Calculated properties

delafossite CuCrO2 by DFT-r2SCAN → calculated least direct gap 2.14 eV; vs lab value: smallest direct gap = 3.24 eV (powder, 295 K, diffuse reflectance)
ScFeP (scandium iron phosphide) (Pnma) by DFT-r2SCAN → volume 14.4 Å³/atom
CrGeP2 (I-42d) by DFT-PBE → density 3.83 g/cm³, energy above competing phases 353 meV/atom, cohesive energy 3.69 eV/atom, states at Fermi level 0.26 per eV per atom
NaVN2 (sodium vanadium nitride) (I-42d) by DFT-r2SCAN → energy of formation -0.90 eV/atom
CoF3 (C2221) by r²SCAN+U → largest atomic moment 3.09 μB, magnetisation 0.00 T, lead of parallel spins over the best other order -112 meV per magnetic atom; vs lab value: CoF3 (R-3c): ordered moment = 4.4 μB (for Co, 4.2 K)
K2BiFeO6 (potassium bismuth iron oxide) (Fm-3m) by DFT-r2SCAN → net moment 0.41 μB/atom
HfBeZn intermetallic (P6_3/mmc) by r²SCAN+rVV10 → bulk modulus 132 GPa
Na3GaP2 (sodium gallium phosphide) (I-42d) by DFT-r2SCAN → net moment 0.00 μB/atom
SrMn2Sb2 (strontium manganese antimonide) (I4_1md) by DFT-HSE06 → energy of formation -0.70 eV/atom
GaSCl (Pca2_1) by DFT-PBE → density 2.61 g/cm³, energy above competing phases 4 meV/atom, cohesive energy 3.28 eV/atom
BeFeF5 (beryllium iron fluoride) (C2/c) by a study of an altermagnet's splitting in HSE06 (with r²SCAN+U's k-mesh correction) → mean altermagnetic splitting in HSE06 0.031 eV
RbPt2Br5 (rubidium platinum bromide) (C2/c) by r²SCAN+rVV10 → net moment 0.00 μB/atom
K2ZnGeTe4 (C2) by DFT-r2SCAN → density 4.16 g/cm³, energy above competing phases 23 meV/atom, cohesive energy 2.72 eV/atom
Sr2RhOsO6 (strontium rhodium osmium oxide) (I4/m) by DFT-r2SCAN → volume 12.3 Å³/atom
As4O6 (I-43m) by HSE06+D3 → volume 19.1 Å³/atom; vs lab value: As4O6 (P21/c): volume = 15.74 Å³/atom (diffraction)
Sr4MnTe5 (strontium manganese telluride) (R-3m) by DFT-r2SCAN → energy of formation -1.69 eV/atom
RbMnCrSe2 (rubidium manganese chromium selenide) (P3m1) by DFT-r2SCAN → net moment 0.00 μB/atom
BiPd4Te3 (bismuth palladium telluride) (P-6m2) by DFT-r2SCAN → bulk modulus 104 GPa
AgAl3Te5 (silver aluminum telluride) (P1) by DFT-r2SCAN → energy of formation -0.50 eV/atom
K2NaAlAs2 (Ibam) by HSEsol → volume 26.6 Å³/atom
BaSrHf2O6 (barium strontium hafnium oxide) (I-42m) by DFT-r2SCAN → calculated least direct gap 4.50 eV
CsLaTe4 (P4/nbm) by r²SCAN+rVV10 → energy of formation -1.22 eV/atom
Sr2Mn2As2O (P-4m2) by DFT-r2SCAN → largest atomic moment 3.86 μB, magnetisation 0.00 T, lead of parallel spins over the best other order -499 meV per magnetic atom
K4Nb(CN)8 (I-4) by DFT-r2SCAN (remark: the magnetic order is undecided) → net moment 0.05 μB/atom